Q: What does r²SCAN give for trigonal Cs$_{2}$LiAlCl$_{6}$ (P-3m1, trigonal)?
A: The lowest Γ-point phonon frequency excluding acoustic modes (imaginary reported as negative) is 40.20 cm⁻¹, the average ε$_{∞}$ is 2.677, the isotropically averaged refractive index n(λ → ∞) is 1.636 and the birefringence Δn (n$_{e}$ − n$_{o}$) is 0.002.

Q: What does GGA-PBEsol give for CaScCu2Pb2 (P-3m1) (+1% biaxial strain in the (0001) plane) (remark: doubtful)?
A: The energy difference ΔE with respect to the unstrained lattice is 1.049 meV atom⁻¹.

Task: estimate the r²SCAN result for monoclinic ZrMoSn$_{2}$S$_{8}$ (C2/m, monoclinic).
Answer: unit cell dimension a 12.62 Å, lattice constant b 7.417 Å, lattice parameter c 7.135 Å, density 4.043 g/cm3, average nearest-neighbour interatomic distance 2.491 Å and cell angle beta (conventional cell) 123.1 degrees

Q: What does GGA-PBEsol give for tetragonal Sr$_{4}$IrAu (P4/mmm, tetragonal)?
A: The formation energy is -0.31 eV per atom.

Experiment gives YbMn2Sb2 (P-3m1) an ordered moment of 3.6 μB (trigonal CaAl2Si2-type, for Mn, neutron diffraction).
Task: estimate the WC result for YbMn2Sb2 (P-3m1).
Answer: density of states N(E) averaged over approximately E$_{F}$ ± 0.2 eV 0.985 states/eV per atom and largest atomic spin magnetic moment 3.583 μ_B

Task: estimate the GGA-PBEsol result for rhombohedral Y$_{2}$InC (R-3m, rhombohedral) (remark: doubtful: the average over energy may be far from the value at the Fermi level itself, and can even change the other way).
Answer: density of states N(E) averaged over approximately E$_{F}$ ± 0.2 eV 0.743 states/eV per atom

Q: What does GGA-PBEsol give for tetragonal LaYIn$_{2}$Sc$_{4}$Te$_{4}$ (I4mm, tetragonal)?
A: The formation energy is -0.70 eV per atom.

Q: What does HSE give for NbNi2 (Cmcm) (remark: doubtful)?
A: The lowest Γ-point phonon frequency excluding acoustic modes (imaginary reported as negative) is 33.73 cm⁻¹.